Measurements on unstrained SiC (8H, P63mc) find a band gap of 2.86 eV (indirect, exciton gap). 8H-silicon carbide (-1.5% uniaxial strain along [1-100]) was studied in HSE06, where its theoretical electronic band gap equals 2.48 eV. As measured, Si0.5Ge0.5 (diamond-type random alloy, Fd-3m) has a highest zone-centre phonon of 490 cm⁻¹ (film, 300 K, Raman scattering). zinc-blende SiGe (F-43m) (+1.2% shear strain between [001] and [110]) was studied in PET-MAD-S 1.6 (machine-learned potential) (remark: without LO-TO splitting), where its highest-frequency Γ mode without LO–TO splitting equals 414 1/cm. Zr$_{5}$S$_{2}$Se$_{6}$Te$_{2}$ (P3m1, No. 156) was studied in rVV10, where its E$_{f}$ equals -1.29 eV per atom. Within HSE06, BaAuZnGa$_{2}$ (I$\bar{4}$m2, No. 119) is found to have a lowest zone-centre optic mode frequency (negative when imaginary) of 29.44 1/cm. ZrTiAu8 (P4/m) was studied in r2SCAN, where its D$_{calc}$ equals 16.27 g/cm³, its mean nearest-neighbour (NN) spacing equals 2.843 Å, its unit-cell parameter a equals 6.587 Å, its unit cell dimension c equals 4.033 Å, its average bond length from Ti to its 12 closest atoms equals 2.874 Å and its average bond length from Zr to its 12 closest atoms equals 2.925 Å. Within PET-OMat-S (machine-learned potential), DyZr2N3 (P-3m1) is found to have a C$_{44}$ of 157.2 GPa, an isotropic Poisson ratio (VRH) of 0.224, a longitudinal sound velocity v$_{l}$ (polycrystalline) of 6.853 km s⁻¹, a transverse wave speed c$_{T}$ in a polycrystalline solid of 4.087 km s⁻¹ and an elastic Debye temperature θ$_{D}$ of 575.1 K. Rb$_{3}$K$_{3}$OTe$_{2}$ (Fmm2, No. 42) was studied in MACE-MPA-0 (machine-learned potential), where its cell volume per atom equals 38.2 A^3/atom. Within MACE-MPA-0 (machine-learned potential), Nb6C3N (R3) is found to have a C$_{44}$ of 118.1 GPa, an isotropic Poisson ratio (VRH) of 0.321, a longitudinal sound velocity v$_{l}$ (polycrystalline) of 7.279 km s⁻¹, a transverse wave speed c$_{T}$ in a polycrystalline solid of 3.740 km s⁻¹ and an elastic Debye temperature θ$_{D}$ of 531.2 K. Ag2CdPbS4 (I-42m) was studied in LDA, where its lowest zone-centre optic mode frequency (negative when imaginary) equals 36.00 1/cm. Within EV93, Na$_{2}$ZnO$_{2}$ (I4/mmm, No. 139) is found to have a CBM effective mass of 0.55 m0. MgPt2In (P4/mmm) was studied in PET-OMat-S (machine-learned potential), where its lowest zone-centre optic mode frequency (negative when imaginary) equals 79.00 1/cm. Ir$_{2}$Cd$_{3}$ (P$\bar{3}$m1, No. 164) (on the lattice of Ir2In3) was studied in PET-OMat-S (machine-learned potential) (remark: without LO-TO splitting), where its highest-frequency Γ mode without LO–TO splitting equals 216 1/cm.